Simulation summary

monoclinic Li3BaHoO4 [P2_1/m]; DFT (r2SCAN); volume 12.4 Å³/atom
triclinic Cs4Cu5In2HfF24 [P-1]; r²SCAN+U; volume 16.6 Å³/atom
hexagonal GaZr3N5 [P6_3/mmc]; DFT (r2SCAN); volume 13.0 Å³/atom
ZnAu3GaSe4 [P1]; r²SCAN+rVV10; volume 23.7 Å³/atom
orthorhombic YCo [Pnma]; DFT (r2SCAN); volume 21.0 Å³/atom
tetragonal Li2NiPt6Ga3 [I4/mmm]; DFT-PBEsol; volume 13.5 Å³/atom
WAsBr [Pnma]; DFT-PBEsol; volume 22.1 Å³/atom
monoclinic Cu2Mo2Te5 [P2_1/m]; r²SCAN+rVV10; volume 23.2 Å³/atom
monoclinic In3O4 [C2/c]; DFT (r2SCAN); volume 13.8 Å³/atom
tetragonal CaZn3S4 [I-42m]; DFT (r2SCAN); volume 22.0 Å³/atom
AgSiTe2 [Pc]; r²SCAN+rVV10; volume 29.4 Å³/atom
monoclinic Zr3Mo2Co2Si2 [P2_1]; DFT (r2SCAN); volume 15.9 Å³/atom
tetragonal Ba3Fe2Sc2Si2O5 [I4/mmm]; DFT (r2SCAN); volume 17.5 Å³/atom
MnGa2Si3 [Cmmm]; DFT (r2SCAN); volume 17.9 Å³/atom
triclinic Bi2IrSe5 [P-1]; r²SCAN+rVV10; volume 27.3 Å³/atom
CoWBO6 [Pna21]; r²SCAN+U; volume 9.3 Å³/atom
cubic LiGa4GeSb3 [P-43m]; r²SCAN+D4; volume 24.7 Å³/atom
tetragonal Mo2CrSi2 [P4/mbm]; DFT-PBEsol; volume 13.6 Å³/atom
NiNb3N4 [Immm]; DFT (r2SCAN); volume 11.1 Å³/atom
orthorhombic BaZnPtTe3 [Pnma]; DFT (r2SCAN); volume 30.8 Å³/atom
monoclinic TiGe2N4 [P2_1/m], no spin; DFT (r2SCAN); volume 12.9 Å³/atom
hexagonal MgHfS2 [P6_3/mmc]; r²SCAN+rVV10; volume 17.1 Å³/atom
cubic Laves phase HoRh2; DFT (r2SCAN); volume 17.3 Å³/atom; vs observed: volume = 17.06 Å³/atom (diffraction)
tetragonal Na2AgSiO4 [P4/nmm]; DFT (r2SCAN); volume 14.3 Å³/atom